Calculated properties

r2SCAN+D3(BJ) gives Pt₃Sn₂S₅Se₅ in P3m1, no. 156 (pressure: 8 GPa) an a of 3.649 Å, a cell parameter along the c axis of 24.39 Å, a D_calc of 8.134 g/cm^3, a mean nearest-neighbor separation of 2.489 Å, a shortest S–neighbor distance in the first coordination shell of 2.401 Å and a longest S–neighbour distance in the first coordination sphere of 2.557 Å.
r2SCAN meta-GGA gives Ni₄Pd₅ in Immm, no. 71 (-2% [100] uniaxial strain) an a of 2.663 Å, a b-axis length of 8.080 Å, a cell parameter along the c axis of 11.05 Å, a D_calc of 10.71 g/cm^3, a mean nearest-neighbor separation of 2.576 Å and a shortest Pd–neighbor distance in the first coordination shell of 2.553 Å.
r2SCAN meta-GGA gives VTiSc₂O₆ in R3, no. 146 (remark: not the ground state) an a of 5.208 Å, a cell parameter along the c axis of 14.01 Å, a D_calc of 4.312 g/cm^3 and a mean nearest-neighbor separation of 2.002 Å.
r2SCAN meta-GGA predicts that CuAg₈ in C2/m, no. 12 has an a of 9.676 Å, a b-axis length of 2.863 Å, a cell parameter along the c axis of 11.85 Å, a D_calc of 10.24 g/cm^3, a mean nearest-neighbor separation of 2.785 Å and a ∠(a, c) of the conventional cell of 113.8 deg.
HSE06 hybrid DFT gives Zn₃Hg₂MgTe₆ in Pmm2, no. 25 (pressure: 3 GPa) an a of 4.385 Å, a b-axis length of 4.393 Å, a cell parameter along the c axis of 18.66 Å, a D_calc of 6.408 g/cm^3, a mean nearest-neighbor separation of 2.665 Å and a shortest Te–neighbor distance in the first coordination shell of 2.623 Å.
rVV10 gives Pt₃MoS₈ in C2/m, no. 12 (remark: not the ground state) an a of 12.20 Å, a b-axis length of 3.553 Å, a cell parameter along the c axis of 12.22 Å, a D_calc of 6.666 g/cm^3, a mean nearest-neighbor separation of 2.436 Å and a ∠(a, c) of the conventional cell of 118.1 deg.
r2SCAN+D3(BJ) predicts that TeAs₂ in P3̄m1, no. 164 (-0.75% [11̄00] uniaxial strain) has an a of 3.897 Å, a cell parameter along the c axis of 16.80 Å, a D_calc of 6.225 g/cm^3, a mean nearest-neighbor separation of 2.703 Å, a shortest As–neighbor distance in the first coordination shell of 2.563 Å and a longest As–neighbour distance in the first coordination sphere of 2.952 Å.
r2SCAN meta-GGA predicts that ordered LaPd₂Ga₀.₅Al₁.₅ in P4̄m2, no. 115 (-3.6% [001] uniaxial strain) has an a of 4.520 Å, a cell parameter along the c axis of 9.589 Å, a D_calc of 7.241 g/cm^3, a mean nearest-neighbor separation of 2.653 Å, a shortest Pd–neighbor distance in the first coordination shell of 2.452 Å and a longest Pd–neighbour distance in the first coordination sphere of 2.560 Å.
r2SCAN+D3(BJ) gives Te₂As₂Se in R3̄m, no. 166 an a of 3.948 Å, a cell parameter along the c axis of 29.40 Å, a D_calc of 6.077 g/cm^3 and a mean nearest-neighbor separation of 2.799 Å.
Experiment gives NaS (α, Na2O2 type, P-62m) a density of 2.01 g/cm³. HSE06 hybrid DFT gives NaS in Cmce an a of 7.650 Å, a b-axis length of 7.606 Å, a cell parameter along the c axis of 6.397 Å, a D_calc of 1.965 g/cm^3, a mean nearest-neighbor separation of 2.454 Å and a shortest S–neighbor distance in the first coordination shell of 2.116 Å.
Measurements on CrUBa2O6 (Fm-3m) find a = 8.297 Å (cubic ordered perovskite). DFT (PBEsol) predicts that CrUBa₂O₆ in Fm3̄m, no. 225 has an a of 8.240 Å, a D_calc of 7.844 g/cm^3 and a mean nearest-neighbor separation of 2.185 Å.
Experimentally, Sn2Fe3 (R-3m) has a = 5.344, c = 19.845 Å (rhombohedral). DFT (PBEsol) predicts that Sn₂Fe₃ in R3̄m, no. 166 has an a of 5.248 Å, a cell parameter along the c axis of 19.44 Å, a D_calc of 8.702 g/cm^3, a mean nearest-neighbor separation of 2.570 Å, a shortest Sn–neighbor distance in the first coordination shell of 2.630 Å and a longest Sn–neighbour distance in the first coordination sphere of 3.032 Å.
rev-vdW-DF2 predicts that InTeF in P1̄, no. 2 has an a of 4.205 Å, a b-axis length of 5.873 Å, a cell parameter along the c axis of 6.589 Å, a D_calc of 5.731 g/cm^3 and a mean nearest-neighbor separation of 2.362 Å.
r2SCAN meta-GGA gives ReMoS₂Te₂ in Imm2, no. 44 ((001) biaxial strain, ε = -0.8%) an a of 6.969 Å, a b-axis length of 7.291 Å, a cell parameter along the c axis of 10.40 Å, a D_calc of 7.562 g/cm^3, a mean nearest-neighbor separation of 2.491 Å and a shortest Te–neighbor distance in the first coordination shell of 2.790 Å.
Experiment gives Ta2PdS6 (C2/m) a = 11.787, b = 3.272, c = 9.971 Å (diffraction, on the paper's own axes). r2SCAN+D3(BJ) predicts that Ta2PdS6 in C2/m (+3% biaxial strain in the (100) plane) has an a of 11.93 Å, a b-axis length of 3.375 Å, a cell parameter along the c axis of 10.26 Å, a D_calc of 6.021 g/cm^3, a mean nearest-neighbor separation of 2.407 Å and a shortest S–neighbor distance in the first coordination shell of 2.330 Å.
In the lab, C2H12N12O4 (C2/c) shows a = 20.62, b = 4.31, c = 15.051 Å (173 K, X-ray diffraction, on the paper's own axes). HSE06+D3 predicts that C2H12N12O4 in C2/c (at 3 GPa) has an a of 19.96 Å, a b-axis length of 4.064 Å, a cell parameter along the c axis of 14.55 Å, a D_calc of 1.795 g/cm^3, a mean nearest-neighbor separation of 1.130 Å and a shortest O–neighbor distance in the first coordination shell of 0.987 Å.